{"formula": "trigonal calcium zinc antimonide CaZn2Sb2", "sg": "P-3m1, No. 164", "case": "under 1 GPa", "xc": "r2SCAN", "calculated band gap [eV]": 0.2, "measured": "CaZn2Sb2 (P-3m1) at ambient pressure: band gap = 0.26 eV (polycrystal, thermal gap from the Seebeck maximum)"}
{"formula": "W3MoS8", "sg": "P-6m2", "xc": "HSE06", "calculated band gap [eV]": 1.3, "measured": "Mo0.25W0.75S2 (alloy, P63/mmc): band gap = 2.27 eV (1 layer, 300 K, scanning tunnelling spectroscopy)"}
{"formula": "cubic barium strontium hafnium oxide BaSrHf2O6", "sg": "Fm-3m, No. 225", "xc": "HSE03", "calculated band gap [eV]": 4.9}
{"formula": "rhombohedral MgHgSeTe", "sg": "R3m, No. 160", "xc": "rSCAN", "calculated band gap [eV]": 0.6}
{"formula": "chalcopyrite-type zinc germanium phosphide", "xc": "revPBE+D3(BJ)", "calculated band gap [eV]": 1.3, "measured": "band gap = 2.2 eV (chalcopyrite, 0 K, direct)"}
{"formula": "orthorhombic Cu3TaAs2I2", "sg": "Imm2, No. 44", "xc": "HSE06", "calculated band gap [eV]": 0.0}
{"formula": "cubic Au-Be compound AuBe", "sg": "Pm-3m, No. 221", "xc": "TPSS", "calculated band gap [eV]": 0.0, "measured": "AuBe (P213): band gap = 0 eV (a metal, no gap)"}
{"formula": "orthorhombic Ta-W-Ru compound TaWRu2", "sg": "Pmmm, No. 47", "xc": "PW91", "calculated band gap [eV]": 0.0}
{"formula": "ReGe2", "sg": "I4/mmm", "xc": "PBEsol", "calculated band gap [eV]": 0.0}
{"formula": "trigonal W2Ti2S3Se5", "sg": "P3m1, No. 156", "xc": "vdW-DF-cx", "calculated band gap [eV]": 0.0}
{"formula": "RbPb2AsBr2", "sg": "P-6m2", "xc": "GW (G0W0 from PBE)", "calculated band gap [eV]": 0.4}
{"formula": "Sc2InAlO6", "sg": "R3", "xc": "HSE06", "calculated band gap [eV]": 5.6}
{"formula": "BaAuBi", "sg": "P63/mmc", "xc": "HSE06", "calculated band gap [eV]": 0.0}
{"formula": "Y6ScGaN8", "sg": "P2/m", "case": "+2.4% biaxial strain in the (001) plane", "xc": "PBEsol", "calculated band gap [eV]": 0.2}
{"formula": "orthorhombic In2AlAsSb2", "sg": "F222, No. 22", "case": "(001) plane strained biaxially by -3%", "xc": "LDA", "calculated band gap [eV]": 0.0}
{"formula": "orthorhombic tantalum pentoxide", "sg": "Pmm2, No. 25", "case": "(001) plane strained biaxially by +3%", "xc": "HSE06@PBE", "calculated band gap [eV]": 3.6, "measured": "unstrained Ta2O5 (phase not stated): band gap = 3.9 eV"}